Stillinger-Weber (force field) run on CdHgSSe in #160, ε_biax = -1.5% in the (0001) plane finished: atomic volume = 25.9 Å^3/atom
PBE run on In4GaSb2As3 in #160 (remark: doubtful: it includes the strain energy of another functional's geometry) finished: E_f = -0.18 eV atom⁻¹
HSE06@PBE run on GeSb2Te4 (GST124), two-dimensional (2D) nanosheet, in-plane uniaxial ε = +0.5%, ⊥ shortest lattice translation (remark: doubtful) finished: electron affinity = 4.06 eV
PBE run on V3MoO6 in R3, +1.2% uniaxial strain along [0001] (remark: doubtful) finished: N(E) within ~0.2 eV of EF = 0.347 states/eV per atom, DOS spin polarization near EF = 64.16 %, maximum atom-resolved spin moment = 1.297 Bohr magnetons, total energy per atom referenced to zero strain = 0.838 meV atom⁻¹, uniaxial tensile stress (negative in compression) = 2.524 GPa
PBE+D3(BJ) run on hexagonal zinc telluride in #186, +2.4% biaxial strain parallel to (0001), zero out-of-plane strain finished: total energy per atom referenced to zero strain = 10.36 meV atom⁻¹, average in-plane normal stress (+ tensile, − compressive) = 2.586 GPa
PBE+D4 run on AlInGa4P4As2 in Cm, +2% biaxial strain in the (100) plane, other dimensions held finished: me* = 0.07 m0
TASK run on BeZnO2 in #122 finished: hole conductivity effective mass (directional harmonic mean) = 1.324 m0
PBE run on RuSe2 (ruthenium diselenide) in #205 (remark: without LO-TO splitting) finished: highest optical phonon frequency at Γ = 267 1/cm
PBE+D3(BJ) run on 2H-tungsten diselenide finished: lattice parameter a = 3.279 Å, unit-cell parameter c = 12.79 Å, calculated density = 9.532 g/cc, average nearest-neighbor distance ⟨dNN⟩ = 2.534 Å, shortest W–neighbor distance in the first coordination shell = 2.534 Å, d_max from W to its first coordination shell = 2.534 Å [observed: a = 3.29, c = 12.95 Å (hexagonal), density 9.35 g/cm³ (2H)]
MEAM (force field) run on Fe2CoNi2 in R-3m finished: G_Hill = 69.69 GPa, Young's modulus E in the Hill approximation = 186.6 GPa, elastic constant C11 = 311.9 GPa, elastic constant C12 = 141.9 GPa, elastic constant C13 = 129.0 GPa, elastic constant C33 = 313.9 GPa
PBEsol run on TiTa2NbCo8 in #156 finished: E_f = -0.26 eV atom⁻¹
PET-OMAD-S (machine-learned potential) run on alpha-MoSi2 in I4/mmm, at 3 GPa finished: atomic volume = 13.1 Å^3/atom [observed: MoSi2 (I4/mmm) at ambient pressure: volume 13.42 Å³/atom (diffraction)]
SevenNet-0+D3(BJ) (machine-learned potential) run on MoSTe in #160, ε_biax = +2.4% in the (0001) plane finished: atomic volume = 21.2 Å^3/atom
r2SCAN+rVV10 run on LiNbS3 in #161 (remark: doubtful: it includes the strain energy of another functional's geometry) finished: E_f = -1.17 eV atom⁻¹
PBE run on NaSb in #123 finished: N(E) within ~0.2 eV of EF = 0.301 states/eV per atom, mean magnitude of the group velocity on the Fermi surface = 11.78 10⁵ m/s
PBEsol run on Hf2NbCr2C5 in #160, magnetic moments reversed on every other (10-10) plane (remark: doubtful: it includes the strain energy of another functional's geometry) finished: total energy with respect to the ferromagnetically initialized calculation = 48.52 meV per Cr atom
PBE+D3(BJ) run on Ni2STe in #160, -3.6% biaxial strain parallel to (0001), zero out-of-plane strain finished: average nearest-neighbor distance ⟨dNN⟩ = 2.279 Å, shortest Ni–neighbor distance in the first coordination shell = 2.137 Å, d_max from Ni to its first coordination shell = 2.433 Å
PBEsol run on VNbO4 in #65, ε_biax = -0.8% in the (001) plane finished: computed band gap = 0.00 eV
PBE run on TiNbGa2 in #47 finished: atomic volume = 16.3 Å^3/atom
PBE+D3(BJ) run on MoSeTe in #160, ε_biax = +1.2% in the (0001) plane (remark: without LO-TO splitting) finished: highest optical phonon frequency at Γ = 315 1/cm
r2SCAN run on dhcp aluminum in #194, initially P63/mmc finished: elastic Debye temperature θD = 500.2 K [observed: Al (Fm-3m): Debye temperature 426 K (calorimetric, limit T to 0 K)]
LDA run on Ti2Ta2Al5Ni in #99 (remark: doubtful: it includes the strain energy of another functional's geometry) finished: E_f = -0.41 eV atom⁻¹
PBEsol run on SnGeO4 in #65 finished: G_Hill = 105.2 GPa, Young's modulus E in the Hill approximation = 270.4 GPa, isotropic Poisson ratio (VRH) = 0.286, longitudinal sound velocity vl (polycrystalline) = 7.319 km s⁻¹, transverse wave speed cT in a polycrystalline solid = 4.008 km s⁻¹
PBE run on Na4IrO4 in #87, at 5 GPa (remark: without LO-TO splitting) finished: highest optical phonon frequency at Γ = 714 1/cm